| Compound | Space group | System | Theory | Remark | Result | measured |
|---|---|---|---|---|---|---|
| monoclinic CoSn | C2/m, no. 12 | - | MACE-MPA-0 (machine-learned potential) | - | formation enthalpy -0.07 eV atom⁻¹ | CoSn (P6/mmm): formation enthalpy = -7 kcal/mol (298 K) |
| rhombohedral RbCeTe2 | R-3m, no. 166 | - | DFT-PBEsol | - | largest atomic spin magnetic moment 0.973 μB | - |
| monoclinic C10H4N4S4 | P2_1/c, no. 14 | at 2 GPa | r2SCAN+rVV10 | - | mean atomic volume 11.5 A^3/atom | C10H4N4S4 (P21/c) at ambient pressure: volume = 13.06 Å³/atom (291 K, diffraction) |
| Sn3Se4Te2 | P-6m2 | - | r2SCAN+D3(BJ) | doubtful | DOS within ~0.2 eV of EF 0.414 states/eV per atom | - |
| BaSr5O6 | C2/m | - | rigid-ion Morse (force field) | - | bulk modulus K 72 GPa | - |
| SrPbO3 | R-3c | - | WC | - | calculated energy band gap 0.61 eV | SrPbO3 (Pnma): band gap = 1.76 eV (optical) |
| monoclinic AuSbTe | C2/m, no. 12 | - | SCAN | - | DOS within ~0.2 eV of EF 0.270 states/eV per atom | - |
| monoclinic Al4Te3Se3 | Cm, no. 8 | - | vdW-DF-C09 | - | formation enthalpy -0.64 eV atom⁻¹ | - |
| cubic U3ReO12 | Im-3m, no. 229 | - | TM | - | largest atomic spin magnetic moment 0.327 μB | - |
| cubic Cr2Ir | Fd-3m, no. 227 | ε_biax = +1% in the (001) plane, all other strains zero | DFT-PBEsol | - | calculated energy band gap 0.00 eV | - |
| InBiSe2 | R3m | - | TASK | - | calculated energy band gap 0.79 eV | - |
| orthorhombic AgFe2SbTe4 | Aem2, no. 39 | - | DFT (LDA) | - | net spin moment 0.03 Bohr magnetons per atom | - |